Zr2TiS3H3I3 [Cm], lattice fixed to that of Zr2TiS3H3Br3
functional: PBEsol+DMFT
computed band gap: 1.07 eV

Cs2AgTaSe4 [Fddd]
functional: DFT (PBEsol)
volume: 34.1 Å³/atom

TiTa5C3 [R3]
functional: r2SCAN+SOC
density of states within about 0.2 eV of the Fermi level: 0.414 states/eV per atom

SrOCl [C2/m], on the lattice of CaOCl
functional: HSE06+D3
computed smallest direct gap: 5.441 eV

Bi4As2S3 [P-3m1]
functional: DFT-LDA
remark: without LO-TO splitting
highest zone-center phonon: 240 cm-1

CdPtSn2O6 [Cmmm], at 6 GPa
functional: DFT (PBEsol)
volume: 12.2 Å³/atom

Lu4SiGe3O14 [R-3m]
functional: r2SCAN+D3(BJ)
formation energy: -3.03 eV/atom

KVF2Cl2 [P4/mmm]
functional: DFT (PBEsol)
magnetic moment: 0.33 μB/atom

TaW2Cr [Imm2]
functional: DFT-LDA
formation energy: 0.02 eV/atom

strontium peroxide [Cmcm], lattice fixed to that of CaO2
functional: HSE06+BSE
binding energy of the lowest direct exciton: 2.479 eV
refractive index at 589 nm with excitons: 1.745

ScZrCu2Ga2 [P-6m2]
functional: HSE06 hybrid DFT
density of states within about 0.2 eV of the Fermi level: 0.567 states/eV per atom

Pb2SnS3 [Immm]
functional: HSE06 hybrid DFT
longest distance from Pb to its first shell of neighbours: 2.999 Å

SrMgCuZn [R3m]
functional: DFT (PBEsol)
bulk modulus: 39 GPa

ordered SnS1.5Se0.5 [C2/m]
functional: r2SCAN+D3(BJ)
volume: 24.2 Å³/atom

Co4Ga3Ge [P4/mmm], +1% axial strain in the [110] direction
functional: r2SCAN meta-GGA
lattice constant a: 2.872 Å
lattice constant c: 11.40 Å
density: 9.137 g/cm³
mean distance to the nearest neighbour: 2.454 Å
shortest distance from Ga to its first shell of neighbours: 2.457 Å
longest distance from Ga to its first shell of neighbours: 2.535 Å

alpha-ThSi2-type LaSi2 [I41/amd]
functional: DFT (PBEsol)
remark: without LO-TO splitting
highest zone-center phonon: 419 cm-1

Cd3Be2Se2Te3 [R3m]
functional: DFT (PBEsol)
elastic Debye temperature: 198.6 K

titanium monoselenide [P63/mmc], uniaxially strained by +1% along [0001], zero transverse strain
functional: PBEsol+D3(BJ)
lowest optical phonon at the zone centre (negative if imaginary): 181.3 cm⁻¹

AgPd [P4/nmm], 4 + 4 superlattice
functional: r2SCAN meta-GGA
volume: 16.0 Å³/atom

Sr2CuZn [Amm2], lattice fixed to that of Sr2IrZn
functional: r2SCAN meta-GGA
mean distance to the nearest neighbour: 2.833 Å
mean distance from the Cu site to its 2 nearest neighbours: 2.493 Å

ordered AlP0.6Sb0.4 [R3m], under biaxial strain of -3% in the (10-10) plane
functional: PET-OMat-S (machine-learned potential)
lowest optical phonon at the zone centre (negative if imaginary): 31.51 cm⁻¹

ZrTi2N [Cmmm]
functional: DFT (PBEsol)
resistivity at 300 K: 17.3 μΩ cm

TiPtSi [F-43m], at 4 GPa
functional: r2SCAN meta-GGA
lattice constant a: 5.829 Å
density: 9.090 g/cm³
mean distance to the nearest neighbour: 2.524 Å
shortest distance from Pt to its first shell of neighbours: 2.524 Å
longest distance from Pt to its first shell of neighbours: 2.524 Å
change in volume: -2.094 %

Sn2Hg2STe2Se [Pm]
functional: rVV10
lowest optical phonon at the zone centre (negative if imaginary): 16.88 cm⁻¹

OsSi4Sb4 [P1]
functional: PET-OMAD-S (machine-learned potential)
lowest optical phonon at the zone centre (negative if imaginary): 96.23 cm⁻¹

Ta2Nb2S7Se [P3m1]
functional: rVV10
remark: without LO-TO splitting
highest zone-center phonon: 385 cm-1

CdMoN2 [P63mc]
functional: DFT-LDA
remark: doubtful: it includes the strain energy of another functional's geometry
formation energy: -0.42 eV/atom

K2NiF4-type Ca2SiO4 [I4/mmm]
functional: r2SCAN meta-GGA
volume: 10.6 Å³/atom
experimental value: Ca2SiO4 (P21/c): volume 12.38 Å³/atom (diffraction)

Cs3Ag3Sb2 [R-3m]
functional: DFT (PBEsol)
remark: without LO-TO splitting
highest zone-center phonon: 200 cm-1

Ca2Al2Se5 [P-3m1], under biaxial strain of +0.5% in the (0001) plane
functional: r2SCAN+D3(BJ)
energy relative to the unstrained cell: 0.416 meV/atom
mean in-plane stress, positive in tension: 0.512 GPa

Fr2Na3Cl5 [C2/m]
functional: PET-MAD-S 1.6 (machine-learned potential)
volume: 31.2 Å³/atom

Ti3MoAl4 [C2/m]
functional: r2SCAN meta-GGA
electron-phonon coupling constant λ: 0.410
electrons' mean free path at 300 K: 5.582 nm